DFT results

Ga3Mn2 (P4/m), (100) slab, 9.0 Å slab | HISS | work function: 4.36 eV
InAu2PdCo (P3m1), In-site Mg, sublattice concentration 1/6 | HSE06 | density of states within about 0.4 eV of the Fermi level: 0.353 states/eV per atom | net spin moment of the cell: 0.015 μB | largest spin moment on one atom: 2.152 μB
MoCuO4-III, O-site As (next to 1 Mo), sublattice concentration 1/16 | PBEsol (remark: not the ground state; doubtful: the cell isn't fully relaxed) | density of states within about 0.4 eV of the Fermi level: 0.270 states/eV per atom | spin polarisation near the Fermi level: -6.72 % | net spin moment of the cell: 0.365 μB | largest spin moment on one atom: 0.074 μB
EuLiO2 (Pnma), (100) slab, 5.6 Å slab | PBEsol | surface energy: 1.14 J/m²
BaHBrCl (Pm) | rSCAN (remark: doubtful: it includes the strain energy of another functional's geometry) | energy of mixing from BaHBr2 and BaHCl2 in the P2/m structure: 12.49 meV/atom
V5MoFe4 (P4/mmm) | PBEsol | formation energy: -0.14 eV per atom
TiTe (P4/nmm), neutral interstitial C atom, Ti-rich case, periodic cell with 32 atoms | HSE06+D3(BJ) (remark: doubtful: it includes the strain energy of another functional's geometry) | formation energy: 1.83 eV
BaPd2Al5 (Immm), (010) surface, 11.0 Å film | HSEsol | theoretical band gap: 0.00 eV
Rh2Cr2C (R-3m), (10-11) slab, 9.3 Å slab | PBEsol | mean distance to the nearest neighbour: 2.173 Å | distance between the film's outermost nuclei: 8.431 Å | shortest distance between two atoms: 1.917 Å
Ti2BN (Cmcm), (001) slab, 6.0 Å slab | HISS | work function: 3.48 eV
KNa2VO4, (100) film, about 14 Å thick (on the ordered crystal's own axes), with S for the outermost O | r²SCAN | electron affinity: 4.30 eV
MoNbV2Te8 (Pmm2), neutral vanadium vacancy (site 2 of 2), 24-site supercell | BEEF-vdW | density of states within about 0.4 eV of the Fermi level: 0.631 states/eV per atom | spin polarisation near the Fermi level: 16.43 % | largest spin moment on one atom: 0.787 μB
Ca3V2O8 (C2/m), K substituting for Ca (site 1 of 2), 8.33% K | HSE06 | theoretical widest gap near the Fermi level: 4.409 eV | theoretical gap between filled and empty levels: 0.000 eV | largest spin moment on one atom: 0.099 μB; vs lab value: undoped Ca3V2O8 (R3c): optical gap 3.55 eV (powder, UV-vis diffuse reflectance onset)
In6ZrMg (P4/mmm), Mg-site Cu, sublattice concentration 1/4 | r²SCAN | substitution energy: 0.78 eV
Mo2Ti6SiC3 (C2) | r²SCAN | density of states within about 0.4 eV of the Fermi level: 0.579 states/eV per atom
moissanite-6H (SiC), Si-site Ir (site 2 of 3), sublattice concentration 1/24 | PBEsol (remark: doubtful) | net spin moment of the cell: 0.500 μB | largest spin moment on one atom: 0.115 μB